DFT results

Q: What does r2SCAN give for TiRuO4 (space group No. 65)?
A: The mean atomic volume is 10.6 Å³/atom.

Task: estimate the r2SCAN result for Sn3V4O16 (space group No. 12).
Answer: mean atomic volume 13.4 Å³/atom

Q: What does r2SCAN give for Ba4GeSe2 (space group No. 122) (treated as non-magnetic)?
A: The mean atomic volume is 36.0 Å³/atom.

Task: estimate the r2SCAN result for calcium magnesium silicide (space group No. 189).
Answer: mean atomic volume 22.7 Å³/atom
Measurements on CaMgSi (Pnma) find a volume of 22.93 Å³/atom (296 K, diffraction).

Q: What does r2SCAN give for La2NiSi (space group P21/m)?
A: The mean atomic volume is 24.1 Å³/atom.

Task: estimate the r2SCANh result for AgBi8Sc7(BO3)16 (space group No. 2).
Answer: mean atomic volume 11.4 Å³/atom

Q: What does r2SCAN give for LaIr2O6 (space group No. 162)?
A: The mean atomic volume is 13.6 Å³/atom.

Q: What does PBEsol give for Ce4Tc7Ge6 (space group No. 229)?
A: The mean atomic volume is 17.3 Å³/atom.

Task: estimate the r2SCAN result for NaCl-type neodymium monoxide.
Answer: mean atomic volume 15.9 Å³/atom

Q: What does r2SCAN+rVV10 give for BN (space group F-43m)?
A: The mean atomic volume is 5.9 Å³/atom.
When it is measured, the volume is 5.91 Å³/atom (diffraction).

Q: What does optB86b-vdW give for InSiS (space group R-3m)?
A: The mean atomic volume is 24.6 Å³/atom.

Q: What does r2SCAN give for CsPaO3 (space group No. 221)?
A: The mean atomic volume is 17.4 Å³/atom.

Task: estimate the r2SCAN+U+rVV10 result for Ni4TiGeRe4Te2O28 (space group P312).
Answer: mean atomic volume 12.7 Å³/atom

Task: estimate the r2SCAN result for KCuHfS3 (space group No. 63).
Answer: mean atomic volume 21.3 Å³/atom

Q: What does r2SCAN give for LaCoGe2 (space group No. 63)?
A: The mean atomic volume is 19.4 Å³/atom.

Q: What does PBEsol give for Sr8Pd (space group No. 225)?
A: The mean atomic volume is 47.5 Å³/atom.

Task: estimate the r2SCAN result for Nb7CuB16 (space group No. 191) (treated as non-magnetic).
Answer: mean atomic volume 9.2 Å³/atom

Q: What does r2SCAN give for Sm(CN2)Cl (space group No. 11)?
A: The mean atomic volume is 14.9 Å³/atom.

Task: estimate the r2SCAN+rVV10 result for Tl3Nb2Se4 (space group No. 166).
Answer: mean atomic volume 25.0 Å³/atom

Task: estimate the r2SCAN+D4 result for Sb7P (space group No. 160).
Answer: mean atomic volume 29.6 Å³/atom

Q: What does r2SCAN+rVV10 give for Al2VTe4 (space group No. 166)?
A: The mean atomic volume is 29.9 Å³/atom.

Q: What does r2SCAN+rVV10 give for CsHf8Nb8Si16Sb9Te7 (space group No. 99)?
A: The mean atomic volume is 23.4 Å³/atom.

Q: What does r2SCAN give for Ta5C4 (space group No. 139)?
A: The mean atomic volume is 12.1 Å³/atom.

Q: What does r2SCAN give for BaThTa4Si4C2 (space group P4/mmm)?
A: The mean atomic volume is 18.0 Å³/atom.

Task: estimate the r2SCAN result for CuAl(PO4)F (space group No. 2).
Answer: mean atomic volume 10.4 Å³/atom

Task: estimate the r2SCAN result for Fe2Te (space group No. 193).
Answer: mean atomic volume 19.0 Å³/atom

Task: estimate the HSE06 result for boron monoselenide (space group No. 164).
Answer: mean atomic volume 18.8 Å³/atom

Task: estimate the r2SCAN+rVV10 result for osmium trichloride (space group No. 193).
Answer: mean atomic volume 22.4 Å³/atom

Q: What does r2SCAN give for ThZr2O6 (space group No. 2)?
A: The mean atomic volume is 12.8 Å³/atom.

Task: estimate the r2SCAN result for Ba3Si4Se (space group No. 140).
Answer: mean atomic volume 30.7 Å³/atom

Q: What does r2SCAN give for Hf3Re2In (space group No. 123)?
A: The mean atomic volume is 18.9 Å³/atom.

Q: What does HSE06 give for AcWN3 (space group No. 76)?
A: The mean atomic volume is 13.4 Å³/atom.